PdNiZnAg (space group Cm, no. 8) was studied in SevenNet-l3i5 (machine-learned potential) (remark: without LO-TO splitting), where its ω_max(Γ) equals 222 1/cm.
Within DFT-PBEsol, TaV2N3 (space group I4/mmm, no. 139) is found to have a formation enthalpy of -1.15 eV atom⁻¹.
Within DFT-PBE, CdHgSSe (space group P3m1, no. 156) is found to have a formation enthalpy of -0.38 eV atom⁻¹.
Cu2TiO4 (space group Fd-3m, no. 227) (external pressure of 10 GPa) was studied in DFT-r2SCAN, where its net magnetic moment μ equals 0.29 μ_B/atom.
A two-dimensional (2D) nanosheet of SnBiSbTe4 was studied in DFT-PBEsol, where its electron band mass equals 0.10 m0.
Within DFT-r2SCAN, Al2PAs (space group R3m, no. 160) (uniaxial strain ε = +1.5% along [0001]) is found to have a strain energy of 2.220 meV per atom and a longitudinal stress in uniaxial tension (+) or compression (−) of 2.223 GPa.
cubic perovskite CsPbF3 ((001) plane strained biaxially by -1%) was studied in DFT (LDA), where its average volume per atom equals 20.6 Å³ per atom. In the lab, unstrained CsPbF3 (Pm-3m) shows a volume of 21.77 Å³/atom (diffraction).
gamma-Si3N4 (space group Fd-3m) was studied in DFT-PBE, where its average volume per atom equals 8.5 Å³ per atom. Experiment gives Si3N4 (P63/m) a volume of 10.39 Å³/atom (150 K, diffraction).
NiSe (space group Fm-3m) was studied in DFT-PBEsol, where its average volume per atom equals 14.7 Å³ per atom. In the lab, NiSe (P63/mmc) shows a volume of 15.55 Å³/atom (diffraction).
Within DFT-PBE, BiVO4 (space group P-4m2, no. 115) (external pressure of 10 GPa) is found to have a cell length a of 3.425 Å, a density of 7.901 g/cm3, a mean NN distance of 2.038 Å, a shortest Bi–neighbor distance in the first coordination shell of 2.194 Å, a longest Bi–X distance (X = first-shell neighbor) of 2.194 Å and a relative volume variation of -8.130 %. In experiments on BiVO4 (pucherite, Pbcn) at ambient pressure, the density is 6.63 g/cm³ (calculated from unit cell, X-ray).
Al3As2Sb (space group P3m1, no. 156) was studied in DFT-PBEsol (remark: doubtful), where its average high-frequency dielectric constant equals 10.69 and its long-wavelength index of refraction (isotropic average) equals 3.270.
spinel Co3O4 was studied in mBJ, where its net magnetic moment μ equals 1.12 μ_B/atom.
BaScSiH (space group P3m1, no. 156) (lattice fixed to that of BaAlSiH) was studied in DFT-PBEsol, where its mean NN distance equals 2.256 Å and its Sc-site bond distance averaged over the first neighbor shell equals 1.984 Å.
Within DFT-r2SCAN, Ag4MnO3 (space group Ama2, no. 40) is found to have a net magnetic moment μ of 0.00 μ_B/atom.
Within DFT-PBEsol, a sheet of InF is found to have a harmonic average of the effective mass of holes over crystal directions of 0.719 m0.
HgGaTe2 (space group R-3m) was studied in DFT-PBEsol, where its ρλ figure of merit for c-axis transport equals 20.02 10⁻¹⁶ Ω m².
GeF2 (space group Pnma, no. 62) was studied in rev-vdW-DF2, where its average volume per atom equals 16.0 Å³ per atom. In experiments on GeF2 (P212121), the volume is 16.73 Å³/atom (diffraction).
Ga2AlAs2Sb (space group Imm2, no. 44) was studied in PET-OMAD-S (machine-learned potential), where its lowest zone-center optical phonon frequency (negative if imaginary) equals 64.20 1/cm.
CSi15 (space group Amm2, no. 38) was studied in PET-OMAD-S (machine-learned potential), where its formation enthalpy equals 0.08 eV atom⁻¹.
Within DFT (LDA), MnCoPtNi (space group Pmmm, no. 47) ((001) plane strained biaxially by +4.5%) (remark: doubtful) is found to have an average volume per atom of 12.0 Å³ per atom.
Within MACE-MPA-0 (machine-learned potential), TiSiN (space group I41md, no. 109) is found to have a formation enthalpy of -0.59 eV atom⁻¹.
Within LAK, VTaNb2N4 (space group P3m1) (P3m1 order with 9% unlike pairs) is found to have a DOS near EF (about ±0.4 eV) of 0.110 states/eV per atom.
Within AM05, NaCaLaCl6 (space group P312) is found to have a theoretical min. direct gap of 4.445 eV.
Within DFT-r2SCAN, Bi4MnO8 (space group P63mc, no. 186) is found to have a highest spin magnetic moment among all atomic sites of 4.270 μB.
SnSi3O8 (space group P2/m, no. 10) (uniaxial strain ε = +0.75% along [001]) was studied in DFT-PBEsol, where its longest Sn–X distance (X = first-shell neighbor) equals 2.084 Å and its average Poisson strain equals -0.251 %.
Within DFT-HSE06, a sheet of RuFeBr6 (+0.8% biaxial strain in its plane) (remark: doubtful) is found to have a theoretical band gap of 0.00 eV.
BaAlSiH (space group P3m1, no. 156) ((0001) plane strained biaxially by -1%) was studied in DFT-PBE, where its harmonic average of the effective mass of holes over crystal directions equals 0.591 m0, its strain energy equals 1.949 meV per atom and its half-trace of the in-plane stress tensor (compression negative) equals -1.441 GPa.
HgGaSe2 (space group I-42m) was studied in MACE-MPA-0 (machine-learned potential), where its average volume per atom equals 26.9 Å³ per atom.
Within PET-OMAD-S (machine-learned potential), AlNbO4 (space group P-4m2) (remark: without LO-TO splitting) is found to have an ω_max(Γ) of 717 1/cm.
Within DFT-PBE, K8SeS3 (space group Pm-3m) (remark: without LO-TO splitting) is found to have an ω_max(Γ) of 170 1/cm.
zinc-blende SiGe was studied in GFN1-xTB (tight binding), where its total energy with respect to the R-3m structure equals 4.42 meV per atom.
Within HSE06@PBE, MgZnO2 (space group P3m1, no. 156) (under biaxial strain of +3.6% in the (0001) plane, other dimensions fixed) is found to have a theoretical band gap of 3.23 eV. Measurements on Mg0.5Zn0.5O (alloy) find a band gap of 4.5 eV (film).